Calculated properties

Au2Cu13 [No. 2] was studied in DFT-PBEsol, where its density of states within about 0.4 eV of the Fermi level equals 0.296 states/eV per atom.

Within SOGGA11, the C_Se defect in rock-salt scandium monoselenide (1 in 16) is found to have a density of states within about 0.4 eV of the Fermi level of 0.598 states/eV per atom.

Within GW (G0W0 from r2SCAN), a neutral Ca vacancy in CaSn2S5 [Pmmn] (32-atom cell) is found to have a computed gap between filled and empty levels of 0.646 eV.

The (10-10) surface plane of Y2PdAs2 [No. 186] (7.4 Å film) was studied in DFT-r2SCAN, where its mean distance to the nearest neighbour equals 2.684 Å, its distance between the film's outermost nuclei equals 5.829 Å and its shortest distance between two atoms equals 2.435 Å.

ordered ScTe0.5Se0.5 [No. 166] was studied in DFT-PBEsol, where its volume equals 22.0 Å³ per atom.

Within DFT-r2SCAN, the Hf_La defect (16-fold site) in La3Ir7Pt2 [No. 12] (1 in 9) is found to have a density of states within about 0.4 eV of the Fermi level of 0.724 states/eV per atom.

rock-salt vanadium(III) nitride was studied in GFN1-xTB (tight binding), where its shear modulus (Hill average) equals 46.70 GPa, its Young's modulus (Hill average) equals 127.6 GPa, its elastic constant C11 equals 209.8 GPa, its elastic constant C12 equals 133.0 GPa, its elastic constant C44 equals 53.23 GPa and its Poisson's ratio (Hill average) equals 0.366. As measured, it has a shear modulus of 159 GPa (isotropic average) and a Young's modulus of 357 GPa (NaCl type). As measured, VN (Fm-3m) has a C11 of 533 GPa (film, line-focus acoustic microscopy), a C44 of 133 GPa (film, line-focus acoustic microscopy) and a Poisson's ratio of 0.256 (film, VRH average of measured elastic constants). As measured, VN (cubic, Fm-3m) has a C12 of 121 GPa (epitaxial single-crystal film on MgO(001), 1.2 um thick, SAW velocity directional variation).

Within PBEsol+SOC, NpSeO5 [No. 11] is found to have a magnetic moment of 0.11 μB per atom.

A (11-20)-oriented film of KZnP (about 10 Å thick (on the ordered crystal's own axes), with Cs for the outermost K) was studied in DFT-HSE06, where its computed smallest direct gap equals 1.903 eV.

Within DFT-r2SCAN, Zr substituting for Y in YCu4 [Fmmm] (1 in 6) is found to have a substitution energy of 0.31 eV.

The V_Al^{×} defect (site 3 of 3) in ordered Ga0.25Al0.75Sb [No. 9] (32-atom cell) was studied in DFT-r2SCAN, where its mean outward shift of the defect site's first shell of neighbours equals -0.202 Å and its largest shift of a host atom equals 0.239 Å.

Within r2SCAN+D3(BJ), Hf2ZrS4Se2 [P-3m1] is found to have a lattice constant a of 3.675 Å and a lattice constant c of 17.91 Å.

The Zr_Ta defect (16-fold site) in elemental tantalum [No. 194] (1 in 36) was studied in r2SCAN+SOC, where its density of states within about 0.4 eV of the Fermi level equals 0.813 states/eV per atom.

Within optB88-vdW, the V_Nb^{×} defect in SrNbO3 [No. 167] (40-atom cell) (remark: doubtful) is found to have a density of states within about 0.4 eV of the Fermi level of 0.143 states/eV per atom.

SrCuP [P-6m2] was studied in DFT-PBEsol, where its density of states within about 0.4 eV of the Fermi level equals 0.261 states/eV per atom.

Pd6InSb [No. 123] was studied in rev-vdW-DF2, where its density of states within about 0.4 eV of the Fermi level equals 0.450 states/eV per atom.

Within r2SCAN+D3(BJ)-ATM, the Na_i^{×} defect in Na2LiIrCl6 [No. 146] (40-atom cell) is found to have a net spin moment of the cell of 1 μB and a largest spin moment on one atom of 0.228 μB.

Within RS-DDH, ordered Cd0.75Zn0.25S0.75Se0.25 [No. 38] is found to have a computed widest gap near the Fermi level of 1.970 eV and a computed gap between filled and empty levels of 1.970 eV.

Within GFN1-xTB (tight binding), germanium-III is found to have a computed widest gap near the Fermi level of 0.528 eV and a computed gap between filled and empty levels of 0.528 eV.

The V_S^{×} defect (site 2 of 5) in ordered Hf0.5Ti0.5S1.25Se0.75 [No. 6] (24-atom cell) was studied in HSE06+D3(BJ), where its computed widest gap near the Fermi level equals 0.398 eV.

Within DFT-PBEsol, Hf2In4Ga [P4/mbm] is found to have a formation energy of -0.25 eV per atom.

The (10-10) surface of Nb3V3Pt2 [R32] (10.1 Å film) was studied in DFT-HSE06, where its density of states within about 0.2 eV of the Fermi level equals 0.743 states/eV per atom.

Zr2Ti2CrN5 [No. 139] was studied in r2SCAN+rVV10, where its density of states within about 0.4 eV of the Fermi level equals 0.371 states/eV per atom, its spin polarisation near the Fermi level equals 6.39 % and its largest spin moment on one atom equals 2.734 μB.

A sheet of AsP [P21/m] (3 layers) was studied in r2SCAN+D3(BJ), where its ionization energy equals 5.16 eV.